Simulation summary

According to r2SCAN, Mg5AgAl intermetallic (No. 15) has an enthalpy of formation of -0.01 eV atom⁻¹.
At the r2SCAN level, Ca2O2F2 (No. 12) shows an enthalpy of formation of -3.18 eV atom⁻¹.
At the r2SCAN level, Sm2Cu3As3 (Pnma) shows an enthalpy of formation of -0.91 eV atom⁻¹.
At the r2SCAN level, Sr4In3Sn intermetallic (No. 25) shows an enthalpy of formation of -0.63 eV atom⁻¹.
According to r2SCAN, Y3Pd8Cu intermetallic (No. 160) has an enthalpy of formation of -0.67 eV atom⁻¹.
According to r2SCAN, IrSi4P4 (No. 1) has an enthalpy of formation of -0.35 eV atom⁻¹.
At the r2SCAN level, Sr2Rh4Sn3 intermetallic (No. 64) shows an enthalpy of formation of -0.60 eV atom⁻¹.
According to r2SCAN, Sr2Al7Ge (P4mm) has an enthalpy of formation of -0.28 eV atom⁻¹.
According to r2SCAN, B11 TiAg (P4/nmm) has an enthalpy of formation of -0.05 eV atom⁻¹. Experiment gives it a formation enthalpy of -3.199 kJ/mol (powder, direct synthesis calorimetry).
At the r2SCAN level, Nb12NiGa3 (Pmmm) shows an enthalpy of formation of -0.19 eV atom⁻¹.
According to r2SCAN, Cs2CaCu3F12 (cesium calcium copper fluoride) (No. 166) has an enthalpy of formation of -2.52 eV atom⁻¹.
At the r2SCAN level, PtCrHfO6 (platinum chromium hafnium oxide) (No. 102) shows an enthalpy of formation of -2.12 eV atom⁻¹.
At the r2SCAN+rVV10 level, C6H6IKO4S (No. 14) shows an enthalpy of formation of -0.58 eV atom⁻¹.
At the r2SCAN level, Hf4Ru12C3 (hafnium ruthenium carbide) (No. 123) shows an enthalpy of formation of -0.37 eV atom⁻¹.
At the r2SCAN+rVV10 level, BaMgAs2 (barium magnesium arsenide) (No. 42) shows an enthalpy of formation of -1.05 eV atom⁻¹.
At the r2SCAN+rVV10 level, PaSnBr6 (C2/m) shows an enthalpy of formation of -1.34 eV atom⁻¹.
According to r2SCAN, Ba4UPu3O12 (barium uranium plutonium oxide) (No. 12) has an enthalpy of formation of -3.37 eV atom⁻¹.
According to r2SCAN, Y4PdAg2Al intermetallic (No. 166) has an enthalpy of formation of -0.50 eV atom⁻¹.
According to r2SCAN, Ta4AuC3 (tantalum gold carbide) (No. 194) has an enthalpy of formation of -0.60 eV atom⁻¹.
At the r2SCAN level, MnNiRuAl intermetallic (No. 216) shows an enthalpy of formation of -0.48 eV atom⁻¹.
According to r2SCAN, CaPtZn (Pnma) has an enthalpy of formation of -0.86 eV atom⁻¹.
According to r2SCAN+rVV10, Y2SbP (No. 166) has an enthalpy of formation of -1.61 eV atom⁻¹.
According to r2SCAN, Mg4PtBi intermetallic (No. 15) has an enthalpy of formation of -0.45 eV atom⁻¹.
According to r2SCAN+rVV10, Sc4CI2Br3 (C2/m) has an enthalpy of formation of -1.45 eV atom⁻¹.